Ag2GeTe3 in #36 was studied in r²SCAN+rVV10, where its electron effective mass m_e* along the c direction equals 0.068 m₀, its a-axis electron effective mass equals 0.13 m₀ and its electron mass parallel to the b-axis equals 0.18 m₀.
aragonite CCaO3 was studied in DFT-r2SCAN, where its EFG V_zz (Ca) equals -0.42 ×10²¹ V/m², its calcium electric field gradient (EFG) asymmetry parameter equals 0.15, its abs(C_Q) for Ca equals 0.412 MHz, its highest Ca NQR frequency equals 0.088 MHz, its EFG V_zz (C) equals 3.16 ×10²¹ V/m² and its carbon electric field gradient (EFG) asymmetry parameter equals 0.06. In experiments on it, the quadrupole coupling is 0.25 MHz (for Ca, give or take 0.05, for ⁴³Ca, by solid-state nuclear magnetic resonance, on powdered pearl and coral).
Within DFT-r2SCAN, Ga2In3Mg3 in #12 is found to have a ΔH_f of -0.06 eV atom⁻¹.
Br3Ca2O2 in #12 was studied in r²SCAN+rVV10 shifted to the HSE06 gap, where its refractive index for 589 nm light polarised at an angle of 9° to the a-axis equals 1.78, its refractive index at 589 nm nearly normal to the ab plane equals 1.83 and its index of refraction for b-polarized light (589 nm) equals 1.88.
Within DFT-r2SCAN, S3Tm2 in #62 is found to have a Tm 5d orbital occupancy per atom of 1.8, a S 3p orbital occupancy per atom of 4.7 and a band center ε_3p − E_VBM of occupied S states of -2.47 eV.
ScRuIn in Cmcm was studied in DFT-r2SCAN, where its real dielectric function ε_1(633 nm) equals 8.2 and its imaginary relative permittivity (2nk) at 633 nm equals 22.
B2BaO6Po in #148 was studied in r²SCAN shifted to the HSE06 gap+SOC, where its energy at which direct absorption first reaches 1 per micrometre equals 3.87 eV, its calculated absorption threshold measured from the band-gap energy equals 0.00 eV, its energy at which direct absorption first reaches 10 per micrometre equals 3.94 eV, its 589 nm absorption coefficient due to k-conserving transitions equals 0.00 per μm and its ideal PCE at 0.5 μm absorber thickness (direct transitions only) equals 0.1 %.
Within r²SCAN+U, F6MoY in #148 is found to have a G of 13.6 GPa, an elastic modulus (E) of 23.0 GPa, a Poisson's ratio ν of -0.16, a theoretical density of 3.47 g/cc, a bulk modulus of 3.0 GPa and a universal anisotropy index A^U of 9.1.